alluaudite-type NaCu4(AsO4)3: theory against experiment

Volume. Calculations give 12.09 Å³/atom with DFT (r2SCAN) and 12.06 Å³/atom with r2SCAN+U. In the lab it is 12.02 Å³/atom (diffraction).